First-principles data

## K$_{2}$Ti$_{4}$O$_{9}$ (potassium tetratitanate) (space group C2/m, monoclinic), uniaxial strain ∥ [010]: -1.2%
r²SCAN results
volume per atom: 13.3 Å^3/atom

## Ta$_{2}$B (ditantalum boride) (space group I4/mcm, tetragonal), uniaxial strain ∥ [100]: +3%
r²SCAN results
volume per atom: 13.9 Å^3/atom
experimental value: unstrained Ta2B (I4/mcm): volume 13.56 Å³/atom (diffraction)

## Ta$_{5}$CN$_{4}$ (space group R$\bar{3}$m, rhombohedral), under 4.5 GPa
r²SCAN results
(V − V$_{0}$)/V$_{0}$: -1.302 %

## Mg6GeO8 (space group Fm-3m), -1.6% biaxial strain in the (001) plane
mTASK results
hole effective mass m$_{h}$* harmonically averaged over directions: 1.460 m_e

## Ge$_{8}$S$_{5}$SeTe$_{2}$ (space group P2/m, monoclinic)
r²SCAN results
heat of formation: -0.07 eV atom⁻¹

## Cu2ZnGeS4 (space group Ama2)
PET-OMat-S (machine-learned potential) results
volume per atom: 19.4 Å^3/atom

## Ba$_{2}$SOCl$_{2}$ (space group C2, monoclinic), in the unit cell of Ca$_{2}$SOCl$_{2}$
HSE12s results
calculated energy band gap: 3.40 eV

## Hf$_{2}$SSe$_{3}$ (space group Pm, monoclinic)
LC-ωPBE results
calculated direct gap E$_{g}$,dir: 5.833 eV
experimental value: Hf2SSe3 (alloy, P-3m1): band gap 1.35 eV (300 K, optical absorption edge)

## NbSe$_{2}$Cl$_{2}$, sheet, in-plane uniaxial ε = +2%, ⊥ shortest lattice translation
GLLB-SC results
calculated energy band gap: 2.11 eV

## NbNi7 (space group P-6m2)
PET-OMat-S (machine-learned potential) results
volume per atom: 11.6 Å^3/atom

## MgCdSeTe (space group R3m, rhombohedral), (10$\bar{1}$0) plane strained biaxially by +1%
GGA-PBEsol results
lowest zone-center optical phonon frequency (negative if imaginary): 38.53 cm-1

## LiTcO4 (space group Cmcm)
GGA-PBEsol results
remark: doubtful
hole effective mass m$_{h}$* harmonically averaged over directions: 1.486 m_e

## Zn2PbSrCl8 (space group I-4, tetragonal), using the SrCaZn2Cl8 cell parameters
HSE06+BSE results
median optical excitation energy: 7.829 eV

## Ag$_{3}$TiF$_{7}$ (space group Cm, monoclinic)
GGA-PBEsol results
average distance from the Ti site to its 6 nearest neighbors: 1.878 angstrom

## InAl4BAs6 (space group Cm), on the lattice of InAl4BP6
MN15 results
strong optical absorption onset E$_{onset}$ at 10 μm⁻¹: 4.689 eV
589 nm reflectivity: 21.67 %
index of refraction at 589 nm: 2.742
extinction coefficient at 589 nm: 0.000
index of refraction at 193 nm: 4.371
extinction coefficient at 193 nm: 2.058

## perovskite cesium calcium hydride (space group Pm$\bar{3}$m, cubic)
GGA-PBEsol results
heat of formation: -0.45 eV atom⁻¹